First-principles data

rhombohedral TlBiSeTe (R3m), (11-20) surface, 4.4 Å slab | HSE06@PBE | electron affinity: 3.29 eV
monoclinic Ge2SiP3 (Cm), sheet, 1L | PBE+D3(BJ) | electron affinity: 3.93 eV
trigonal GaAlNP (P3m1), (11-20) surface, 7.1 Å slab | RPBE | electron affinity: 3.98 eV
orthorhombic ordered W0.5Mo0.5Te2 (Pmma), sheet, 1L | HSE06@PBE | electron affinity: 3.38 eV
tetragonal ordered PbSe0.5Te0.5 (P4mm), (110) surface, 12.7 Å slab | DFT-r2SCAN | electron affinity: 3.59 eV
3R-MoSe2 (R3m), sheet, 2 layers | DFT (LDA) (remark: doubtful) | electron affinity: 4.16 eV
HfO2 (P42/nmc), (101) surface, 11.7 Å film | DFT-PBEsol | electron affinity: 2.58 eV [measured: HfO2 (phase not stated): electron affinity = 2.5 eV]
monoclinic SnHgSe2 (tin mercury selenide) (Cm), sheet, 1L | PBE+D3 (remark: doubtful) | electron affinity: 4.17 eV
monoclinic SnGe2Se3 (Cm), (010) surface, 6.0 Å slab | HSEsol | electron affinity: 3.89 eV
CuPt-ordered InGaSb2 (R3m), (11-20) surface, 4.5 Å film | DFT-PBE | electron affinity: 3.83 eV
W2MoS3Se3 (Cm), sheet, 2 layers | vdW-DF2 (remark: doubtful) | electron affinity: 4.82 eV
Sb2Se3 (Pnma), sheet, 4 layers | DFT (LDA) | electron affinity: 4.55 eV [measured: Sb2Se3 (Pnma): electron affinity = 4.15 eV]
In5GaSe6 (indium gallium selenide), sheet | DFT-PBEsol (remark: doubtful) | electron affinity: 4.62 eV
monoclinic ordered Ge0.2Si0.8 (C2/m), (100) surface, H-terminated 16.9 Å slab | DFT (LDA) | electron affinity: 3.78 eV
Li2ScBiS4 (C2/m), (010) surface, 5.7 Å film | DFT-PBE | electron affinity: 4.26 eV
Pb4SO3, sheet | DFT-PBE | electron affinity: 2.63 eV
trigonal Ga2AlAsSb2 (P3m1), (11-20) surface, 4.2 Å slab | DFT (LDA) | electron affinity: 3.98 eV
InGa2P3 (I-4m2), (100) surface, 5.9 Å film | HSE06@PBE | electron affinity: 4.69 eV
MgP2SnS6, sheet | rSCAN | electron affinity: 3.80 eV
tetragonal SnSi5 (tin silicide) (I-4m2), (100) surface, H-terminated 7.9 Å slab | DFT-PBEsol | electron affinity: 3.70 eV
orthorhombic Ga2AlAs3 (gallium aluminum arsenide) (Imm2), (100) surface, 10.2 Å slab | PBEsol+D3(BJ) | electron affinity: 4.19 eV
alpha-PbO, sheet, 2-layer slab | rev-vdW-DF2 | electron affinity: 2.48 eV
monoclinic ordered As2S1.5Se1.5 (Cm), sheet, 2-layer slab | DFT (LDA) | electron affinity: 4.73 eV
GeS2, sheet | PBE+D3(BJ) | electron affinity: 4.33 eV
trigonal ordered InSe0.5S0.5 (P-3m1), sheet, 3-layer slab | r²SCAN+D3(BJ) (remark: doubtful) | electron affinity: 4.71 eV
hexagonal BN (P-6m2), sheet, 2-layer slab | DFT-HSE06 (remark: doubtful) | electron affinity: 0.88 eV [measured: BN (cubic, F-43m): electron affinity = -0.3 eV]
zincblende Si0.5Ge0.5, (110) surface, H-terminated 7.8 Å slab | PBE0@PBE | electron affinity: 2.77 eV
α-quartz GeO2, (0001) surface, 5.8 Å slab | DFT (LDA) | electron affinity: 6.57 eV
tetragonal rutile SnO2, (100) surface, 7.2 Å slab | DFT (LDA) | electron affinity: 6.59 eV [measured: SnO2 (P42/mnm): electron affinity = 4.8 eV]
rhombohedral GeS (R3m), (11-20) surface, 3.8 Å slab | DFT-PBE | electron affinity: 3.90 eV [measured: GeS (Pnma): electron affinity = 4.11 eV (photoemission ionisation energy minus band gap)]
ordered Ga0.5Al0.5Te, sheet | revPBE (remark: doubtful) | electron affinity: 3.26 eV
cubic BaCl2, (111) surface, 4.2 Å slab | DFT-PBEsol | electron affinity: 1.83 eV